Simulation summary

r2SCAN-L run on NiIrBaAs2 (I-4m2, no. 119) (remark: doubtful: it includes the strain energy of another functional's geometry) finished: formation energy from the elements = -0.66 eV/atom
PBEsol+D3(BJ) run on SbPS3 (Pmn21, no. 31) (remark: doubtful: it includes the strain energy of another functional's geometry) finished: formation energy from the elements = -0.28 eV/atom
MACE-MPA-0 (machine-learned potential) run on PdPt5V4 (P4/mmm, no. 123) finished: formation energy from the elements = -0.49 eV/atom
r²SCAN run on Al2B5N5As2 (R3m, no. 160) (remark: doubtful: it includes the strain energy of another functional's geometry) finished: formation energy from the elements = -0.47 eV/atom
r2SCAN+D3(BJ) run on calcium nitride hydride (Ca2NH) (Fd-3m, no. 227) finished: formation energy from the elements = -1.00 eV/atom
PET-MAD-S 1.6 (machine-learned potential) run on Al10Ga2As7PSb4 (Cm, no. 8) finished: formation energy from the elements = -0.43 eV/atom
N12 run on TiCl2I (Cmcm, no. 63) (remark: doubtful: it includes the strain energy of another functional's geometry) finished: formation energy from the elements = -1.28 eV/atom
rVV10 run on RuTaHf2 (P4/mmm, no. 123) (remark: doubtful: it includes the strain energy of another functional's geometry) finished: formation energy from the elements = -0.32 eV/atom
r²SCAN run on IrY2LaO7 (Cmcm, no. 63) finished: formation energy from the elements = -2.94 eV/atom
SevenNet-0+D3(BJ) (machine-learned potential) run on copper germanium selenide (Cu2GeSe3) (Cc, no. 9) finished: formation energy from the elements = -0.21 eV/atom [observed: formation enthalpy = -173.9 kJ/mol, or -0.3004 eV/atom (powder, 298 K, EMF with a solid Cu+ electrolyte)]
r2SCAN+D3(BJ) run on CdAg2P2S6 (C2/c, no. 15) finished: formation energy from the elements = -0.46 eV/atom
rev-vdW-DF2 run on As4S3Te3 (Cm, no. 8), two-dimensional structure, 1-layer-thick film finished: formation energy from the elements = -0.02 eV/atom
GGA-PBEsol run on CdGeAsP (I212121) finished: formation energy from the elements = -0.07 eV/atom
GGA-PBEsol run on SnGe5 (P21/m, no. 11) finished: formation energy from the elements = 0.03 eV/atom
r2SCAN+rVV10 run on ZrNbCGe (P-3m1) (remark: doubtful: it includes the strain energy of another functional's geometry) finished: formation energy from the elements = -0.79 eV/atom
HSE run on La4PdPS2 (P2/m) finished: formation energy from the elements = -1.82 eV/atom